First-principles data

Q: What does r²SCAN+D3(BJ) give for a sheet of Sn2ZnO3 (Pmn21) (1 layer)?
A: The average electron effective mass is 0.57 m_e.

Q: What does PBEsol give for P-site C in orthorhombic Ag3PS4 (silver orthothiophosphate) (Pmn2_1) (sublattice concentration 1/4)?
A: The calculated widest band gap in the vicinity of the Fermi level is 0.997 eV and the calculated energy of the lowest unoccupied state relative to the highest occupied state is 0.000 eV.
Experimentally, undoped Ag3PS4 (Pmn21) has a band gap of 2.43 eV (powder, diffuse reflectance).

Q: What does BEEF-vdW give for Se-site Br (site 1 of 3) in monoclinic ordered Sc2S0.5Se2.5 (C2/m) (sublattice concentration 1/15)?
A: The DOS within ~0.4 eV of E_F is 0.093 states/eV per atom.

Task: estimate the PBEsol+DMFT result for rhombohedral BaRh2In (R-3m).
Answer: max. long-lived d moment (PM state) 0.109 μB, maximum equal-time d-shell moment 1.134 μB and quasiparticle mass enhancement 1.208

Task: estimate the r²SCAN+rVV10 result for Co-site Fe in monoclinic Nb2CoSi2 (C2/m) (sublattice concentration 1/6).
Answer: DOS within ~0.4 eV of E_F 0.519 states/eV per atom

Q: What does r2SCAN give for a neutral Tl-on-Bi antisite in ScTl2BiSe4 (P2/m) (32-atom cell, from the pure elements)?
A: The energy of formation is 0.82 eV.

Task: estimate the OFR2 result for Si-site Sn (6-fold site) in triclinic SrAu3Si2 (P-1) (sublattice concentration 1/8).
Answer: DOS within ~0.4 eV of E_F 0.365 states/eV per atom

Task: estimate the PBEsol result for hexagonal Nb4B2SnS (P-6m2).
Answer: bulk elastic modulus 181 GPa

Q: What does HSE06 give for Mo-site Al (site 1 of 2) in delta-molybdenum mononitride (P6_3mc) (sublattice concentration 1/16) (remark: doubtful: a reported test of magnetic order or of stability may not show what is said of it)?
A: The substitution energy E_sub is 0.24 eV.

Task: estimate the PBEsol+DMFT result for Si substituting for Ga in Heusler Co2MnGa (Fm-3m) (1 in 8).
Answer: max. long-lived d moment (PM state) 3.355 μB and maximum equal-time d-shell moment 3.551 μB

Task: estimate the PBEsol result for the (10-10) surface of MoCo5 (P-62m) (15.1 Å film).
Answer: WF 4.61 eV

Task: estimate the HSE06 result for C-site P (next to 3 Ta and 3 Ti) in trigonal Ti2TaAlC2 (P-3m1) (sublattice concentration 1/16) (remark: doubtful).
Answer: substitution energy E_sub 1.93 eV

Q: What does PBEsol give for Sc2Te3 (R-3)?
A: The formation energy per atom is -1.23 eV/atom.

Task: estimate the PET-OMAD-S (machine-learned potential) result for Pb-site Au (site 7 of 7) in monoclinic Pb7S4Se3 (Cm) (sublattice concentration 1/21).
Answer: substitution energy E_sub 1.67 eV

Q: What does MACE-MPA-0 (machine-learned potential) give for a neutral interstitial H atom in tetragonal Ca2Rh3CuSb4 (P-4m2) (30-site supercell, all Δμ = 0 relative to the elemental phases)?
A: The energy of formation is -0.11 eV.

Task: estimate the HISS result for the (11-20) surface of Y2CuAl3 (P3m1) (8.9 Å film).
Answer: WF 3.95 eV

Task: estimate the r2SCAN result for neutral antisite Au on the Zn sublattice (next to 8 Au, 1 Ge and 5 Zn) in tetragonal Au5Zn4Ge (P4/mmm) (40-atom supercell).
Answer: DOS within ~0.4 eV of E_F 0.233 states/eV per atom

Q: What does rVV10 give for a nanosheet of monoclinic VPt3S2Se6 (Pm) (1L)?
A: The electron affinity is 5.13 eV.

Task: estimate the TM result for trigonal Ir2Rh(0001) (P-3m1) (6.6 Å thick film).
Answer: WF 5.40 eV

Task: estimate the HSE06 result for the (100) surface of Ag2AlBSe4 (I-4) (14.4 Å film).
Answer: electron affinity 4.62 eV

Q: What does PBEsol+DMFT give for tetragonal CrNbCN (P4/mmm)?
A: The max. long-lived d moment (PM state) is 2.379 μB and the maximum equal-time d-shell moment is 2.822 μB.

Task: estimate the r2SCAN result for trigonal Co4NiCu(11-20) (P3m1) (3.7 Å thick film).
Answer: WF 4.35 eV

Q: What does HSE06 give for orthorhombic Ni3Cu2Ga (Cmmm)?
A: The DOS within ~0.4 eV of E_F is 0.337 states/eV per atom.

Q: What does HSE06 give for Fr3Ag3Sb2 (R-3m)?
A: The calculated widest band gap in the vicinity of the Fermi level is 1.820 eV and the calculated energy of the lowest unoccupied state relative to the highest occupied state is 1.820 eV.

Task: estimate the r2SCAN result for orthorhombic Y2SSe2(010) (Immm) (8.4 Å thick film).
Answer: electron affinity 3.77 eV

Q: What does HSE06 give for neutral antisite Pd on the Rh sublattice in tetragonal Ca4RhPd3 (P4/mmm) (32-site supercell, all Δμ = 0 relative to the elemental phases) (remark: doubtful: it includes the strain energy of another functional's geometry)?
A: The energy of formation is -0.68 eV.

Task: estimate the HSE06 result for Al-site Pb in monoclinic K3AlO3 (C2/m) (sublattice concentration 1/4).
Answer: substitution energy E_sub 6.55 eV

Task: estimate the r2SCAN result for the neutral Se self-interstitial in trigonal Mg3Cd3S2Se4 (P3m1) (36-site supercell, all Δμ = 0 relative to the elemental phases).
Answer: energy of formation 1.57 eV

Q: What does r²SCAN+SOC give for tetragonal Zr2TiSn (P4/mmm)?
A: The DOS within ~0.4 eV of E_F is 1.200 states/eV per atom.

Task: estimate the TASK result for orthorhombic Pb4SeTe2S (Cmmm) (remark: doubtful).
Answer: m_h* (harmonic average over directions) 0.128 m_e

Q: What does PBEsol+D3(BJ) give for triclinic Cs2Bi2O5 (P1) (remark: doubtful: it includes the strain energy of another functional's geometry)?
A: The formation energy per atom is -1.32 eV/atom.

Task: estimate the r2SCAN result for the neutral P self-interstitial in monoclinic La4SbP2Se (P2/m) (32-atom supercell).
Answer: DOS within ~0.4 eV of E_F 0.324 states/eV per atom